How well do first-principles methods describe AuPb2 (I4/mcm)?

### Band gap
| source | value | notes |
|---|---|---|
| r²SCAN | 0.00 eV | calculated |
| PBE | 0.00 eV | calculated |
| optB86b-vdW | 0.00 eV | calculated |
| PBEsol | 0.00 eV | calculated |
| PBE+D3(BJ) | 0.00 eV | calculated |
| WC | 0.00 eV | calculated |
| SCAN | 0.00 eV | calculated |
| AM05 | 0.00 eV | calculated |
| TPSS | 0.00 eV | calculated |
| RPBE | 0.00 eV | calculated |
| LDA | 0.00 eV | calculated |
| lab | 0 eV | a metal, no gap |

### Formation energy
| source | value | notes |
|---|---|---|
| PET-OMAD-S (machine-learned potential) | -0.072 eV/atom | calculated |
| MACE-MPA-0 (machine-learned potential) | -0.075 eV/atom | calculated |
| r²SCAN | -0.084 eV/atom | calculated |
| PBE | -0.089 eV/atom | calculated |
| lab | -6.3 kJ/mol, or -0.0218 eV/atom | formation enthalpy, tetragonal, 298 K |
| lab | -9.601 kJ/mol, or -0.03317 eV/atom | formation enthalpy, 298 K, drop solution calorimetry in liquid lead |
| lab | -1.5 kcal/mol, or -0.0217 eV/atom | formation enthalpy, 298 K |
| lab | -9.61 kJ/mol, or -0.0332 eV per atom | formation enthalpy, at 298 K, by solution calorimetry in liquid lead |

### Melting point
| source | value | notes |
|---|---|---|
| PBEsol | 596.6 K | calculated |
| lab | 527 K | - |
| lab | 253 °C, or 526 K | CuAl2 type, incongruent (peritectic) |

### Lattice constant a
| source | value | notes |
|---|---|---|
| r²SCAN | 7.403 Å | calculated |
| PBEsol | 7.354 Å | calculated |
| LDA | 7.246 Å | calculated |
| lab | 7.31 Å | Fe2B type |

### Superconducting temperature
| source | value | notes |
|---|---|---|
| anisotropic Eliashberg theory in PBEsol | 1 K | calculated |
| isotropic Eliashberg theory in PBEsol | 1 K | calculated |
| lab | 3.15 K | - |

### Lattice constant c
| source | value | notes |
|---|---|---|
| r²SCAN | 5.746 Å | calculated |
| LDA | 5.614 Å | calculated |
| lab | 5.64 Å | CuAl2 type (C16) |
| lab | 5.655 Å | CuAl2 type |
| lab | 5.65 Å | CuAl2 type (C16), X-ray diffraction |